First-principles data

ZrAl2 (Fd-3m) by PBEsol (remark: doubtful: differences from other cells or methods may come from unequal k-meshes, smearings or other settings) -> bulk modulus K 120 GPa
NbO₆Pb₂Sc (Amm2) by MACE-MPA-0 (machine-learned potential) -> bulk modulus K 93 GPa
B2 nickel monoaluminide by SevenNet-0 (machine-learned potential) -> bulk modulus K 172 GPa [lab value: bulk modulus 158 GPa]
CdHg₃Mg₂O₆ (R3) by MACE-MPA-0 (machine-learned potential) -> bulk modulus K 84 GPa
rubidium auride (Pm3̄m), constrained to the CsAu lattice by PBE -> bulk modulus K 7 GPa
NaBSe2 (Amm2) by MACE-MPA-0 (machine-learned potential) -> bulk modulus K 26 GPa
Ge11Si (P3m1) by GFN1-xTB (tight binding) -> bulk modulus K 69 GPa
In₂SeTe (R3m) by LDA -> bulk modulus K 31 GPa
molybdenum (Im3̄m) by LDA -> bulk modulus K 294 GPa [lab value: bulk modulus 272.5 GPa (298 K, isothermal)]
TaW₆ (Fmmm) by GFN1-xTB (tight binding) -> bulk modulus K 283 GPa
titanium orthosilicate (P2) by SevenNet-l3i5+D3(BJ) (machine-learned potential) -> bulk modulus K 16 GPa
AuNi₂Sb (Fm3̄m) by MACE-MPA-0 (machine-learned potential) -> bulk modulus K 137 GPa
Mg₄NaSc (F4̄3m) by PBEsol -> bulk modulus K 34 GPa
beta-germanium(IV) nitride (P6₃/m) by PBE -> bulk modulus K 174 GPa [lab value: bulk modulus 218 GPa (β)]
hafnium zirconate (P4̄m2) by MACE-MPA-0+D3(BJ) (machine-learned potential) -> bulk modulus K 188 GPa
BGa₅P₆ (P3m1) by PET-OMat-S (machine-learned potential) -> bulk modulus K 83 GPa